Computed values

silicon monophosphide [R-3m, no. 166], under an applied pressure of 4.5 GPa by revPBE0 -> calculated direct band gap 3.139 eV; vs experiment: SiP (Cmc21) at ambient pressure: band gap 1.71 eV
intermetallic TaPt [P4/nmm, no. 129], +3% (100) biaxial strain by WC -> density of states within about 0.2 eV of the Fermi energy 0.484 states/eV per atom, average band velocity magnitude at E_F 5.497 10⁵ m/s
magnesium lead tin telluride (MgPb3Sn2Te6) [C2/m, no. 12] by PET-OMAD-S (machine-learned potential) -> mean atomic volume 31.3 Å³ per atom
BaZn2SiSn [I4mm] by PBEsol -> c-axis resistivity scaling figure of merit (ρ_0λ) 37.50 10⁻¹⁶ Ω m²
magnesium silver antimonide (Mg2AgSb) [Fm-3m, no. 225] by r2SCAN+D3(BJ) -> calculated bandgap 0.00 eV
intermetallic MgZr2Cu [P4mm, no. 99] by PET-MAD-S 1.6 (machine-learned potential) -> VRH shear modulus G 29.83 GPa, Young's modulus (Voigt–Reuss–Hill average) 77.72 GPa, elastic constant C11 95.17 GPa, elastic constant C12 37.90 GPa, elastic constant C13 56.77 GPa, elastic constant C33 105.2 GPa
Tl2O6BrCl [R3m] by LDA -> electron effective mass 0.93 m_0
MgZnSn [P63mc] by PBEsol -> lowest optical-branch frequency at the BZ center (negative for an imaginary mode) 65.56 1/cm, ab-plane electron-phonon resistivity at 300 K 22.94 μΩ-cm, ρ_ph(300 K) along c 27.97 μΩ-cm, dimensionless electron–phonon coupling λ_el-ph 0.507, 300 K electron mean free path 7.788 nm
intermetallic Hf3Ag [P4/mmm, no. 123] by optPBE-vdW (remark: without LO-TO splitting) -> ω_max(Γ) 150 1/cm
CsTlGeCl5Br [Imm2, no. 44] by rev-vdW-DF2 -> E_f -1.32 eV per atom
NiPTe [P3m1, no. 156] by PBEsol+DMFT -> largest local d moment surviving at long times in the paramagnet 0.050 μ_B, max. instantaneous d moment 1.011 μ_B, mass enhancement m*/m 1.073
Ag3TeSe3Br [R3m] by HSE06 -> E_f -0.23 eV per atom